With vdW-DF-cx, we obtain for MgZn4S3Se2 in #160 a volume of 22 Å³ per atom.
With PBEsol, we obtain for MnCoNi2 in Pmmm (+1.5% biaxial strain in the (001) plane) a volume of 11 Å³ per atom.
Calculations on Sc2In2SeS5 in Cm with rev-vdW-DF2 yield a volume of 24 Å³ per atom.
With r²SCAN+D3(BJ), we obtain for Hf3NbSe8 in #187 a volume of 24 Å³ per atom.
With PBEsol, we obtain for Al3BN3Sb in #38 a volume of 13 Å³ per atom.
Calculations on Ga3Al3N4P2 in #156 (-1.5% strain applied along the [11-20] axis) with PET-OMat-S (machine-learned potential) yield a volume of 14 Å³ per atom.
With PBEsol, we obtain for BaSrTi2Sn4O12 in #107 ((001) in-plane biaxial strain of +2%) a volume of 13 Å³ per atom.
Calculations on HgZnSeTe in #9 with HSE06 yield a volume of 29 Å³ per atom.
Calculations on Mo2C in #62 with PBEsol yield a volume of 12 Å³ per atom.
Calculations on InGaS3 in Cmc21 (+2.4% biaxial strain in the (010) plane) with rev-vdW-DF2 yield a volume of 23 Å³ per atom.
With PET-OMAD-S (machine-learned potential), we obtain for La3Cu2Sn4 in #12 ((100) in-plane biaxial strain of -2%) a volume of 25 Å³ per atom.
With N12, we obtain for Ag2HgSnSe3Te in Cm a volume of 29 Å³ per atom.
Calculations on VNO2F6 in #65 (pressure: 2 GPa) with rev-vdW-DF2 yield a volume of 12 Å³ per atom.
With PBEsol, we obtain for Hf2CoN2 in #139 a volume of 11 Å³ per atom.
Calculations on La2MnAlO6 in #123 with MACE-MPA-0 (machine-learned potential) yield a volume of 12 Å³ per atom.
With PBEsol, we obtain for A15 Mo3Ga a volume of 15 Å³ per atom. Experimentally, it has a volume of 15.06 Å³/atom (30 K, diffraction).
With PET-OMat-S (machine-learned potential), we obtain for Cd2SnPbPAs3 in #1 a volume of 29 Å³ per atom.
With WC, we obtain for Cd2HgZnS4 in #8 a volume of 23 Å³ per atom.
Calculations on Nb8Ni in #69 (pressure: 4 GPa) with PET-OMat-S (machine-learned potential) yield a volume of 17 Å³ per atom.
Calculations on Ni6Cu5Al in #71 (+2% strain applied along the [010] axis) with EAM (force field) yield a volume of 12 Å³ per atom.
Calculations on CsVSe2 in #15 (ferromagnetic order) with PBEsol yield a volume of 32 Å³ per atom.
With LAK, we obtain for B7N2P5 in I-4m2 a volume of 10 Å³ per atom.
With PBEsol, we obtain for InGaSSe in #31 ((001) in-plane biaxial strain of +2%) (remark: doubtful: it relaxed to a cell whose proportions differ from the given one's by over 8%) a volume of 23 Å³ per atom.
Calculations on ordered SnS0.5Se1.5 in #156 with r²SCAN+rVV10 yield a volume of 24 Å³ per atom.
With r2SCAN, we obtain for Mg2TaN3 in #15 (+0.75% strain applied along the [010] axis) a volume of 12 Å³ per atom.
With r2SCAN, we obtain for ilmenite NiTiO3 in #148 (remark: not the ground state) a volume of 10 Å³ per atom. Measurements on it find a volume of 10.08 Å³/atom (diffraction).
Calculations on Ag3VSe4 in #111 with PBEsol yield a volume of 23 Å³ per atom.
With r2SCAN, we obtain for ZnGeP2 in Fdd2 a volume of 20 Å³ per atom. In the lab, ZnGeP2 (I-42d) shows a volume of 20.05 Å³/atom (diffraction).
With rigid-ion Morse (force field), we obtain for Sr4Zr3O10 in #139 (-1% strain applied along the [110] axis) a volume of 15 Å³ per atom.
With vdW-DF2, we obtain for Ti3Cr2C2N3 in I4mm (at 8 GPa) (remark: doubtful) a volume of 10 Å³ per atom.
Calculations on YFeIrSi2 in #119 ((001) in-plane biaxial strain of -1%) with HSE06 yield a volume of 15 Å³ per atom.
With r2SCAN, we obtain for Rh3Ni3Ru2Al8 in #123 ((001) in-plane biaxial strain of -0.5%) a volume of 13 Å³ per atom.